Simulation summary

B<sub>7</sub>InN<sub>4</sub>P<sub>4</sub> (#25); PET-MAD-S 1.6+D3(BJ) (machine-learned potential); formation energy from the elements: -0.37 eV/atom
diniobium carbide (Nb<sub>2</sub>C) (#60); MACE-MPA-0 (machine-learned potential); V/N: 14.1 Å^3/atom
lead zirconate (PbZrO<sub>3</sub>) (#87); PET-OMat-S (machine-learned potential); V/N: 18.1 Å^3/atom; vs observed: PbZrO3 (Pbam): volume 14.25 Å³/atom (300 K, diffraction)
hexagonal close-packed osmium; SevenNet-l3i5 (machine-learned potential); lowest zone-centre optic mode frequency (negative when imaginary): 118.2 1/cm
lithium metasilicate (Li<sub>2</sub>SiO<sub>3</sub>) (#36); DFT-PBE; calculated energy gap: 5.17 eV
ordered Ge<sub>0.5</sub>Sn<sub>0.5</sub>Se<sub>2</sub>, nanosheet; DFT-r2SCAN; electron affinity χ: 5.52 eV
BC8 silicon; modified Tersoff (force field); total energy with respect to the diamond structure: 200.8 meV/atom
ordered Sc<sub>0.6</sub>In<sub>0.4</sub>N (#12), -0.5% uniaxial strain along [001]; DFT-PBEsol; V/N: 11.7 Å^3/atom
copper gallium sulfide (CuGaS<sub>2</sub>) (#25); SevenNet-0+D3(BJ) (machine-learned potential); energy per atom referenced to the I-42d atomic arrangement: 1.683 meV/atom
tetragonal GaMn<sub>3</sub>, +3% uniaxial strain along [100], other dimensions held; DFT-PBEsol; total magnetic moment per atom: 0.40 μB/atom; vs observed: unstrained GaMn3 (tetragonal D0_22, I4/mmm): saturation moment per atom 0.25 μB (approximate value)
TeO3 (R-3c); MACE-MPA-0+D3(BJ) (machine-learned potential) (remark: without LO-TO splitting); ω<sub>max</sub>(Γ): 771 1/cm
InBiGaAlSb4 (Aem2), -1% biaxial strain in the (100) plane; DFT-r2SCAN; length of lattice vector a: 9.185 angstrom; b lattice parameter: 8.988 angstrom; c lattice constant: 13.13 angstrom; mass density: 5.563 g/cm3; mean NN distance: 2.746 angstrom; shortest Ga–neighbor distance in the first coordination shell: 2.685 angstrom
O<sub>9</sub>Pb<sub>3</sub>SnTi<sub>2</sub> (#6); DFT-r2SCAN (remark: doubtful); reciprocal of the direction-averaged inverse hole effective mass: 0.608 mₑ
Cs<sub>2</sub>MnS<sub>2</sub> (#72); DFT-PBE; calculated energy gap: 1.05 eV
C<sub>4</sub>Ta<sub>2</sub>TiV (#10), +1% biaxial strain in the (010) plane; DFT-PBEsol; density of states within about 0.2 eV of the Fermi energy: 0.397 states/eV per atom; ΔE vs. the undeformed cell: 3.920 meV/atom; direction-averaged in-plane stress σ<sub>ip</sub> (positive for tension): 6.544 GPa
B<sub>3</sub>N<sub>2</sub>P (#44), -1.6% uniaxial strain along [100]; DFT-r2SCAN; ΔE vs. the undeformed cell: 3.785 meV/atom; uniaxial stress σ (positive in tension): -9.511 GPa
CoAuRuAl (Pmmm), at 9 GPa; DFT-PBE; density of states within about 0.2 eV of the Fermi energy: 1.038 states/eV per atom; average Fermi velocity: 2.417 10⁵ m/s; spin polarization P close to the Fermi level: -49.22 %; maximum atom-resolved spin moment: 1.523 μB
ordered ZnS<sub>0.5</sub>Se<sub>0.5</sub> (#156), +2% biaxial strain in the (0001) plane; DFT-r2SCAN; ΔE vs. the undeformed cell: 6.819 meV/atom; direction-averaged in-plane stress σ<sub>ip</sub> (positive for tension): 2.797 GPa
LiLaGeP2 (Pmmm); WC (remark: doubtful); density of states within about 0.2 eV of the Fermi energy: 0.291 states/eV per atom
MoN<sub>2</sub>Zr (#187), +0.5% biaxial strain in the (0001) plane; DFT-PBEsol; V/N: 12.7 Å^3/atom
AlGaN2 (R3m); MACE-MPA-0 (machine-learned potential); lowest zone-centre optic mode frequency (negative when imaginary): 164.8 1/cm
rock-salt strontium telluride (#225), -0.8% biaxial strain in the (001) plane; DFT (LDA); reciprocal of the direction-averaged inverse hole effective mass: 0.307 mₑ; ΔE vs. the undeformed cell: 1.556 meV/atom; direction-averaged in-plane stress σ<sub>ip</sub> (positive for tension): -0.878 GPa
Al<sub>3</sub>InN<sub>7</sub>Sc<sub>3</sub> (#107), +4.5% shear strain between [110] and [001]; PET-OMat-S+D3(BJ) (machine-learned potential); ΔE vs. the undeformed cell: 10.55 meV/atom; shear stress component: 7.420 GPa
AsB<sub>3</sub>N<sub>2</sub> (#8), on the lattice of B3N2P; GW (G0W0 from PBE); calculated energy gap: 1.10 eV
MoS<sub>2</sub>Se<sub>2</sub>Sn (#187), +3% biaxial strain in the (0001) plane, other dimensions held; rev-vdW-DF2; ΔE vs. the undeformed cell: 22.37 meV/atom; direction-averaged in-plane stress σ<sub>ip</sub> (positive for tension): 5.383 GPa
Co<sub>5</sub>Cu (#164), -1.6% biaxial strain in the (0001) plane; MACE-MPA-0 (machine-learned potential); V/N: 10.8 Å^3/atom
AlB<sub>5</sub>N<sub>6</sub> (#189), -4.5% uniaxial strain along [1-100]; PET-OMat-S+D3(BJ) (machine-learned potential); ΔE vs. the undeformed cell: 42.12 meV/atom; uniaxial stress σ (positive in tension): -32.98 GPa
zircon-type scandium phosphate (#141), -1% biaxial strain in the (001) plane; DFT-PBEsol; V/N: 10.3 Å^3/atom; vs observed: unstrained ScPO4 (I41/amd): volume 10.43 Å³/atom (diffraction)
AlBaCuH<sub>6</sub> (#216); revTPSS (remark: doubtful: it includes the strain energy of another functional's geometry); formation energy from the elements: -0.13 eV/atom
marcasite-type ruthenium diphosphide (#58), +3% uniaxial strain along [100], other dimensions held; MACE-MPA-0+D3(BJ) (machine-learned potential); ΔE vs. the undeformed cell: 14.14 meV/atom; uniaxial stress σ (positive in tension): 10.29 GPa
Mn<sub>2</sub>Ni<sub>3</sub>Pt<sub>3</sub> (#99); DFT-PBEsol; formation energy from the elements: -0.19 eV/atom
ordered Mg<sub>0.5</sub>Zn<sub>0.5</sub>Se<sub>0.25</sub>Te<sub>0.75</sub> (#42), -1.5% uniaxial strain along [100], other dimensions held; DFT-r2SCAN; mean NN distance: 2.570 angstrom; shortest Zn–neighbor distance in the first coordination shell: 2.491 angstrom; longest Zn–neighbour distance in the first coordination sphere: 2.661 angstrom